PBEsol predicts that AuAgCs6O2 (space group No. 187) has a calculated minimum direct band gap of 1.486 eV.

r2SCAN+rVV10 predicts that ZrSiTe4 (space group Cmc21) (at 1.5 GPa) has a calculated minimum direct band gap of 0.428 eV.

PBEsol predicts that PbZrSn2O6 (space group No. 99) (external pressure of 5 GPa) has an atomic volume of 13.5 Å^3/atom.

r²SCAN gives CrCa2O4 (space group No. 139) a ΔH_f of -2.83 eV/atom.

HSEsol predicts that Rb2SeBr6 (space group No. 225) (fixed Rb2SeCl6 cell) has a calculated band-gap energy of 2.04 eV.

PET-OMat-S (machine-learned potential) gives Ir3ZrB (space group No. 221) an atomic volume of 14.5 Å^3/atom.

r²SCAN gives SnInNiPd (space group No. 99) a ΔH_f of -0.19 eV/atom.

MACE-MPA-0 (machine-learned potential) predicts that Ni2Co3Si5 (space group No. 12) has a Hill shear modulus of 31.62 GPa, an isotropic Young's modulus in the Voigt–Reuss–Hill (VRH) scheme of 90.54 GPa, an isotropic Poisson ratio (VRH) of 0.432, a longitudinal wave velocity of the polycrystalline aggregate of 6.246 km s⁻¹, a v_t (polycrystal) of 2.166 km s⁻¹ and a Debye temperature from elastic constants of 332.6 K.

r²SCAN gives neodymium cuprate (space group No. 139) a magnetic moment of 0.82 Bohr magnetons per atom.

HSE06 gives InLa2Te (space group No. 166) a density of states within about 0.2 eV of the Fermi energy of 0.388 states/eV per atom and a mean Fermi velocity ⟨v_F⟩ of 5.954 10⁵ m/s.

LDA gives Nb3B4 (space group Immm) (+2% biaxial strain in the (100) plane, other dimensions held) a density of states within about 0.2 eV of the Fermi energy of 0.302 states/eV per atom, an E_strain of 17.52 meV/atom and an average in-plane stress (tensile positive) of 13.15 GPa.

HISS predicts that triiron boride (space group No. 62) has a density of states within about 0.4 eV of the Fermi energy of 0.213 states/eV per atom, a spin polarization near E_F of -14.33 % and a largest single-site spin moment (m_max) of 2.981 μ_B.

PET-OMAD-S (machine-learned potential) predicts that AgVHf (space group No. 129) (remark: without LO-TO splitting) has an ω_max(Γ) of 270 cm⁻¹.

MACE-MPA-0 (machine-learned potential) predicts that GaFeY (space group No. 129) has a ΔH_f of -0.34 eV/atom.

MS-B86bl predicts that NbPt6Zn (space group Amm2) has a density of states within about 0.4 eV of the Fermi energy of 0.460 states/eV per atom.

PBEsol gives Pb3SnTi2O9 (space group P4/mmm) (at 1.5 GPa) (remark: doubtful) a harmonic average of the effective mass of holes over crystal directions of 0.461 m₀.

SevenNet-0 (machine-learned potential) predicts that Ti3Si4C7 (space group No. 160) (remark: without LO-TO splitting) has an ω_max(Γ) of 828 cm⁻¹.

PET-OMAD-S (machine-learned potential) gives ZnSbAs (space group No. 156) (-1.5% biaxial strain parallel to (0001)) an atomic volume of 20.8 Å^3/atom.

GAM predicts that In2GaFe5 (space group No. 123) (external pressure of 15 GPa) has a magnetic moment of 1.56 Bohr magnetons per atom.

r²SCAN gives zirconium monotelluride (space group No. 187) (+3% strain along the [1-100] axis, no transverse cell relaxation) (remark: doubtful: the average over energy may be far from the value at the Fermi level itself, and can even change the other way) a density of states within about 0.2 eV of the Fermi energy of 0.149 states/eV per atom.

r²SCAN predicts that Al5Zn2Ti (space group No. 12) ((010)-plane biaxial strain: +2%, cell clamped out of plane) has a mean nearest-neighbour (NN) spacing of 2.672 Å, a minimum first-shell coordination distance d_min of Al of 2.592 Å and a distance from Al to its farthest first-shell neighbor of 3.193 Å.

AM05 gives NiLaMg2Ba (space group No. 123) a ΔH_f of -0.06 eV/atom.

PBEsol gives NiCaO2 (space group No. 123) a calculated band-gap energy of 0.40 eV.

r²SCAN predicts that ordered In0.125Ga0.625Al0.25P0.25As0.75 (space group No. 42) (-3% biaxial strain parallel to (001)) (remark: doubtful) has an electron effective mass m* of 0.17 m₀.

OFR2 predicts that AlPtCoTi (space group No. 216) has a calculated band-gap energy of 0.00 eV.

PET-OMat-S (machine-learned potential) predicts that ordered AgBr0.5I0.5 (space group No. 123) has a Hill shear modulus of 10.12 GPa, an isotropic Young's modulus in the Voigt–Reuss–Hill (VRH) scheme of 27.68 GPa, a C11 of 47.15 GPa, a C12 of 27.28 GPa, a C13 of 27.50 GPa and a C33 of 54.46 GPa.

mBJ predicts that Cu2MgSiSe4 (space group No. 31) ((010)-plane biaxial strain: +4.5%, cell clamped out of plane) has a calculated band-gap energy of 1.25 eV.

PBEsol+U predicts that PbSr3O4 (space group No. 221) has a bulk modulus B_0 of 97 GPa.

HSE06 predicts that MnHf4 (space group No. 87) has a calculated band-gap energy of 0.00 eV.

rSCAN predicts that Bi2PdSrO6 (space group No. 146) has an atomic volume of 14.9 Å^3/atom.

As measured, unstrained SnO2 (P42/mnm) has an electron mass of 0.3 m_e (density-of-states). r²SCAN predicts that rutile SnO2 (space group P42/mnm) (-2.25% biaxial strain in the (100) plane, other dimensions held) has an electron effective mass m* of 0.24 m₀.

Experimentally, unstrained GaFe3 (Pm-3m) has a volume of 12.45 Å³/atom (diffraction). CHGNet 0.3.0 (machine-learned potential) predicts that D019 GaFe3 (space group No. 194) (-3% biaxial strain parallel to (0001)) has an atomic volume of 11.6 Å^3/atom.